| compound | space group | system | theory | remark | calculated smallest direct gap [eV] | measured |
|---|---|---|---|---|---|---|
| AsAl2BN4 | Cm | at 6 GPa | PBEsol | - | 1.819 | - |
| scheelite-type HfGeO$_4$ | - | -3% biaxial strain parallel to (001) | rev-vdW-DF2 | - | 4.766 | - |
| tungsten selenide WSe$_2$ | - | freestanding sheet | GLLB-SC | - | 2.083 | - |
| wurtzite Si$_{0.5}$Ge$_{0.5}$ | - | - | GW (G0W0@PBEsol) | - | 1.024 | - |
| HfZrS4 | I-4m2 | - | LAK | - | 1.725 | - |
| ordered KCl$_{0.5}$Br$_{0.5}$ | R$\bar{3}$m, #166 | - | HSE06@PBE | - | 5.778 | - |
| intermetallic KMgBi | P4/nmm, #129 | - | HSE06 | - | 1.086 | band gap = 0.02 eV (single crystal, 5.2 K, scanning tunnelling spectroscopy) |
| aluminum tantalum chloride AlTaCl$_8$ | P2, #3 | - | PBEsol0 | - | 4.648 | - |
| KCuO | I4/mmm | - | PBEsol+U | - | 1.852 | - |
| K2HF | P4/mmm | +1% biaxial strain in the (110) plane | HSE06 | - | 5.243 | - |
| WMo3Te8 | P-6m2 | - | HSEsol | - | 1.275 | - |
| cubic WO$_3$ | - | - | GW (G0W0@PBE) | - | 2.057 | WO3 (P21/c): smallest direct gap = 3.5 eV (direct optical gap, photoelectrochemical) |
| indium yttrium aluminum nitride InY$_3$Al$_2$N$_6$ | P3m1, #156 | - | PBEsol | - | 1.209 | - |
| cesium gold telluride CsAuTe | Pmma, #51 | -2.4% biaxial strain parallel to (001) | mBJ | - | 1.946 | - |
| SnSi$_5$C$_6$ | R3, #146 | uniaxial strain ε = -2.25% along [1$\bar{1}$00] | PBEsol0 | - | 3.959 | - |
| ε-FeSi | P213 | -1.6% uniaxial strain along [111] | GW (G0W0@PBEsol) | doubtful: the gap is so narrow that the bands may be crossed or inverted | 0.151 | unstrained FeSi (cubic FeSi (B20), P213): smallest direct gap = 0.07 eV (single crystal, 7 K, spectroscopic ellipsometry) |